{"formula": "Ba₃CaTe₄", "sg": "P4/mmm", "xc": "DFT-LDA", "V/N [A^3/atom]": 38}
{"formula": "alpha-tetrathiafulvalene (C6H4S4)", "sg": "P21/c", "case": "+0.5% biaxial strain in the (001) plane", "xc": "HSE06+D3(BJ)", "V/N [A^3/atom]": 14, "measured": "unstrained C6H4S4 (P21/c): volume = 14.38 Å³/atom (290 K, diffraction)"}
{"formula": "Cd₂Hg₂STe₃", "sg": "P3m1", "xc": "SevenNet-0 (machine-learned potential)", "bulk modulus B0 [GPa]": 34}
{"formula": "beta-BiFeO3", "sg": "Pnma", "case": "at 2 GPa", "xc": "HSE06 hybrid DFT", "remark": "not the ground state", "net magnetization [μB/atom]": 1.0, "measured": "BiFeO3 (perovskite): saturation moment per atom = 0.01 μB (in a saturating field, 5 K, weak ferromagnetism of canted antiferromagnet, epitaxial film, SQUID magnetometry)"}
{"formula": "Au₂Cu", "sg": "Cmmm", "xc": "EAM (force field)", "V/N [A^3/atom]": 15}
{"formula": "TaCu2", "sg": "I4/mmm", "xc": "HSEsol", "calculated Eg [eV]": 0.0}
{"formula": "antiperovskite Ca₃SnO", "case": "-0.75% biaxial strain in the (110) plane", "xc": "HSE06 hybrid DFT", "calculated lowest direct band-gap energy E_dir [eV]": 0.388, "strain energy [meV per atom]": 1.386, "average of the two in-plane principal stresses (tension taken as positive) [GPa]": -1.147}
{"formula": "SiSSe", "sg": "P2221", "xc": "r2SCAN+D3(BJ)", "V/N [A^3/atom]": 23}
{"formula": "KCu₄S₃", "sg": "P4/mmm", "case": "+1% biaxial strain in the (001) plane", "xc": "HSE06 hybrid DFT", "V/N [A^3/atom]": 18}
{"formula": "γ-SeO2", "sg": "Pmc21", "case": "+5.4% shear strain between [001] and [100]", "xc": "rev-vdW-DF2", "harmonic mean of the directional hole effective masses [m0]": 2.728, "strain energy [meV per atom]": 1.009, "shear stress σs [GPa]": 0.431}
{"formula": "L12 PdCu3", "sg": "Pm-3m", "xc": "DFT (PBEsol)", "V/N [A^3/atom]": 12, "measured": "volume = 12.56 Å³/atom (diffraction)"}
{"formula": "Ga₂In₄P₅As", "sg": "P3m1", "xc": "PET-OMAD-S (machine-learned potential)", "formation energy [eV per atom]": -0.2}
{"formula": "B2 lanthanum antimonide", "xc": "r2SCAN meta-GGA", "formation energy [eV per atom]": -1.2, "measured": "LaSb (NaCl type, Fm-3m): formation enthalpy = -70.8 kcal/mol"}
{"formula": "AlGaV₂O₈", "sg": "Cm", "xc": "TPSS", "remark": "doubtful: it includes the strain energy of another functional's geometry", "formation energy [eV per atom]": -2.4}
{"formula": "LiNbCoAl", "sg": "F4̄3m", "case": "-1.6% uniaxial strain along [110]", "xc": "DFT (PBEsol)", "median photon energy of the optical transitions [eV]": 2.160, "strain energy [meV per atom]": 2.738, "longitudinal stress in uniaxial tension (+) or compression (−) [GPa]": -4.186}
{"formula": "MoNb2Si3Ge3", "sg": "C2", "xc": "r2SCAN meta-GGA", "average Mo-site bond length (10 nearest neighbors) [Å]": 2.718}
{"formula": "ZnHg₄Se₂Te₃", "sg": "I4̄m2", "case": "+1% biaxial strain in the (001) plane, other dimensions held", "xc": "r2SCAN meta-GGA", "average nearest-neighbor distance ⟨dNN⟩ [Å]": 2.723, "shortest Se–X distance (X in the first shell) [Å]": 2.722, "maximum first-shell bond length around selenium [Å]": 2.724}
{"formula": "lead dioxide", "sg": "I4/m", "xc": "r2SCAN meta-GGA", "calculated lowest direct band-gap energy E_dir [eV]": 0.818}
{"formula": "Sr₂IrH₅", "sg": "I4mm", "xc": "r2SCAN meta-GGA", "c13 [GPa]": 24.27, "c33 [GPa]": 96.75, "c44 [GPa]": 27.62, "Poisson's ratio (Voigt–Reuss–Hill average)": 0.232, "longitudinal sound velocity vl (polycrystalline) [km s⁻¹]": 3.973, "transverse acoustic velocity vT in polycrystalline form [km s⁻¹]": 2.346}
{"formula": "WRuCoAl", "sg": "Pmmm", "xc": "DFT-LDA", "formation energy [eV per atom]": -0.2}
{"formula": "Hf₄ZrSTe₉", "sg": "Cm", "xc": "r2SCAN+rVV10", "formation energy [eV per atom]": -1.1}
{"formula": "Cd₂GeSiP₄", "sg": "I4̄", "xc": "SCAN+rVV10", "harmonic mean of the directional hole effective masses [m0]": 0.266}
{"formula": "Lu2YAlO6", "sg": "R-3", "xc": "r2SCAN meta-GGA", "harmonic mean of the directional hole effective masses [m0]": 2.057}
{"formula": "YSi2", "sg": "C2/m", "xc": "DFT-LDA", "V/N [A^3/atom]": 19, "measured": "YSi2 (P6/mmm): volume = 17.53 Å³/atom (diffraction)"}
{"formula": "BiInO3", "sg": "Pnma", "xc": "DFT (PBEsol)", "formation energy [eV per atom]": -1.5}
{"formula": "antimony trisulfide", "case": "nanosheet, +0.8% uniaxial strain along a shortest lattice vector", "xc": "PBEsol+D3", "electron affinity (EA) [eV]": 4.3}
{"formula": "Pt₂AgAuGa₄", "sg": "Pm", "case": "+2% biaxial strain in the (010) plane", "xc": "r2SCAN meta-GGA", "electronic density of states near the Fermi level (within about 0.2 eV) [states/eV per atom]": 0.230, "average of the two in-plane principal stresses (tension taken as positive) [GPa]": 2.359}
{"formula": "AsPTe₂S₄", "sg": "P1", "xc": "r2SCAN meta-GGA", "calculated lowest direct band-gap energy E_dir [eV]": 1.078}
{"formula": "FeAu₄Cu₃", "sg": "Pmmm", "xc": "r2SCAN meta-GGA", "formation energy [eV per atom]": 0.0}
{"formula": "CsRbLa₂O₄", "sg": "P6̄m2", "case": "-2% uniaxial strain along [1-100]", "xc": "DFT-LDA", "strain energy [meV per atom]": 3.256, "longitudinal stress in uniaxial tension (+) or compression (−) [GPa]": -2.638}
{"formula": "C20H16", "sg": "P-1", "case": "at 1.5 GPa", "xc": "HSE06+D3", "a-axis lattice constant [Å]": 7.362, "cell parameter along the b axis [Å]": 7.484, "lattice parameter c [Å]": 11.94, "theoretical density [g/cm^3]": 1.416, "average nearest-neighbor distance ⟨dNN⟩ [Å]": 1.141, "shortest C–X distance (X in the first shell) [Å]": 1.063, "measured": "C20H16 (P-1): a = 7.632, b = 7.818, c = 12.445 Å (single crystal, 143 K, single-crystal X-ray diffraction, on the paper's own axes)"}
{"formula": "BaFCl", "sg": "P4/nmm", "xc": "DFT (PBEsol)", "electron effective mass m* [m0]": 0.54}